Simulation summary

rhombohedral Nb₄VC₅ (space group R3̄m), (112̄0)-plane biaxial strain: +1% by MACE-MPA-0 (machine-learned potential) -> volume 11.1 Å³ per atom
tetragonal SiS2 (space group I-42d), -3% uniaxial strain along [100] by DFT-PBEsol -> volume 21.3 Å³ per atom; vs measured: unstrained SiS2 (I-42d): volume = 21.34 Å³/atom (diffraction)
orthorhombic SiGe (space group Ama2), under uniaxial strain of -0.8% in the [100] direction by DFT-PBEsol -> volume 21.3 Å³ per atom
nickel (Ni) by DFT (LDA) -> volume 10.0 Å³ per atom; vs measured: volume = 10.94 Å³/atom (diffraction)
hexagonal NbMoS₂Se₂ (space group P6̄m2) by GFN1-xTB (tight binding) -> volume 17.6 Å³ per atom
monoclinic Ge₁₅Si (space group Pm), under uniaxial strain of -1.5% in the [010] direction by GFN1-xTB (tight binding) -> volume 24.0 Å³ per atom
tetragonal Pb₃SnTi₂O₉ (space group P4/mmm) by DFT-PBEsol -> volume 12.6 Å³ per atom
monoclinic CeHf₃Si₄ (space group Pm) by DFT-PBEsol -> volume 18.0 Å³ per atom
trigonal LuY₂Ni₃Sb₃ (space group P3m1), under uniaxial strain of +1% in the [112̄0] direction by PET-MAD-S 1.6+D3(BJ) (machine-learned potential) -> volume 20.5 Å³ per atom
NaReS4 (space group I41/amd) by DFT-PBE -> volume 29.2 Å³ per atom
KMgH3 (space group Pm-3m), +1.5% biaxial strain in the (001) plane by PBE+D3 -> volume 13.3 Å³ per atom; vs measured: unstrained KMgH3 (Pm-3m): volume = 13.04 Å³/atom (diffraction)
InAlO3 (space group R-3) by DFT-r2SCAN -> volume 10.5 Å³ per atom
orthorhombic Ta₂GeTe (space group Imm2), (010)-plane biaxial strain: -3% by DFT-PBE -> volume 19.2 Å³ per atom
Li5Sb (space group R32) by DFT-PBE -> volume 18.4 Å³ per atom
monoclinic InGa₇PAs₇ (space group Cm), (001)-plane biaxial strain: +2% by DFT-PBE -> volume 24.7 Å³ per atom
Ca3MnRhO6 (space group C2/c) by PBE+U -> volume 12.3 Å³ per atom
cubic InTiO₃ (space group Pm3̄m) by DFT-r2SCAN -> volume 11.7 Å³ per atom
tetragonal Ag₂PdPbO₄ (space group I4̄m2), P = 1.5 GPa by MACE-MPA-0 (machine-learned potential) -> volume 13.9 Å³ per atom
trigonal AgInAu₂Sn (space group P3m1) by revPBE -> volume 23.4 Å³ per atom
rock-salt germanium carbide (space group Fm3̄m), (001)-plane biaxial strain: -3% by PET-OMat-S (machine-learned potential) -> volume 10.2 Å³ per atom
trigonal Ca₂BrI₃ (space group P3m1) by BLYP+D3 -> volume 38.9 Å³ per atom
rhombohedral In₂Ga₂AlAs₅ (space group R3m), (0001)-plane biaxial strain: +2% by PET-MAD-S 1.6 (machine-learned potential) -> volume 25.8 Å³ per atom
monoclinic AuCuCd₄Sn₄ (space group C2) by DFT-PBE -> volume 24.2 Å³ per atom
Cd4SeSTe2 (space group Pm), -2.4% biaxial strain in the (001) plane by DFT-PBEsol -> volume 29.6 Å³ per atom